Computed values

According to rigid-ion Morse (force field), TiSiO4 (P2) (-1.5% biaxial strain in the (100) plane) has an energy relative to the unstrained cell of 1.294 meV/atom and a mean in-plane stress, positive in tension of -0.913 GPa.

At the DFT-PBEsol level, LiAsF6 (R-3) (+2.25% shear strain between [11-20] and [1-100]) shows a mean distance to the nearest neighbour of 1.802 Å, a shortest distance from F to its first shell of neighbours of 1.770 Å and a longest distance from F to its first shell of neighbours of 1.771 Å.

According to rSCAN, SiSn (Pmma) (remark: doubtful: it includes the strain energy of another functional's geometry) has a formation energy of 0.17 eV per atom.

According to DFT-PBE, ReMoO5 (Cc) (+1% biaxial strain in the (100) plane) has a longest distance from Re to its first shell of neighbours of 2.081 Å and a strain normal to the (100) plane of -0.580 %.

Measurements on ZrSiO4 (zircon (high), I41/amd) find a density of 4.68 g/cm³. At the DFT-PBE level, ZrSiO4 (Cmmm) shows a density of 4.815 g/cm³, a mean distance to the nearest neighbour of 1.866 Å, a lattice constant a of 6.413 Å, a lattice constant b of 6.612 Å, a lattice constant c of 2.982 Å and a mean distance from the Zr site to its 6 nearest neighbours of 2.086 Å.

According to HSE06@PBE, Cd3Mg5S8 (P-4) (-0.5% uniaxial strain along [100]) has a calculated band gap of 3.47 eV.

At the CHGNet 0.3.0 (machine-learned potential) level, TaScO4 (P-4m2) shows a volume of 10.8 Å³ per atom.

According to DFT (LDA), Sc2Ge2Te5 (P-3m1) (P-3m1 order with 43% unlike pairs) (remark: doubtful: it includes the strain energy of another functional's geometry) has a formation energy of -0.66 eV per atom.

According to PET-MAD-S 1.6+D3(BJ) (machine-learned potential), Ni3Y2LuSb3 (P3m1) (-1% uniaxial strain along [11-20]) has an energy relative to the unstrained cell of 1.040 meV/atom and a uniaxial stress, positive in tension of -1.579 GPa.

At the DFT (LDA) level, MoTiNa2O6 (R3) (+3% biaxial strain in the (0001) plane) (remark: doubtful) shows a hole mass (harmonic mean over directions) of 2.590 m_e.

According to SCAN, PtIr (R-3m) has a volume of 14.2 Å³ per atom.

According to DFT-PBE, Ta3HfO8 (P4/mmm) has a lowest optical phonon at the zone centre (negative if imaginary) of -176.3 cm⁻¹.

According to DFT-PBEsol, CdZn2O3 (Imm2) (remark: doubtful: the gap is so narrow that the bands may be crossed or inverted) has a calculated band gap of 0.05 eV.

In experiments on TaC (Fm-3m), the volume is 11.04 Å³/atom (diffraction). According to r2SCAN+rVV10, TaC (P63/mmc) (started as wurtzite) has a volume of 13.0 Å³ per atom.

At the DFT-r2SCAN level, InSc5N6 (P2/m) (-1% uniaxial strain along [010]) shows an electron effective mass of 0.31 electron masses.

Experimentally, unstrained InSe (gamma (layered), R3m) has a highest zone-centre phonon of 227 cm⁻¹ (Raman). At the PET-MAD-S 1.6+D3(BJ) (machine-learned potential) level, monoclinic InSe (+1.2% biaxial strain in the (001) plane) (remark: without LO-TO splitting) shows a highest zone-center phonon of 222 cm⁻¹.